First-principles data

| formula | space group | theory | cell volume per atom [Å³/atom] | observed |
|---|---|---|---|---|
| Al2ZnNi3 | P-3m1, no. 164 | r²SCAN | 12 | - |
| sodium auride | Fm-3m, no. 225 | r2SCANh | 26 | - |
| willemite-II silicon nitride | I-43d, no. 220 | r2SCAN+rVV10 | 10 | Si3N4 (P63/m): volume = 10.39 Å³/atom (150 K, diffraction) |
| aluminium oxyfluoride | Pmn21, no. 31 | r²SCAN | 9 | - |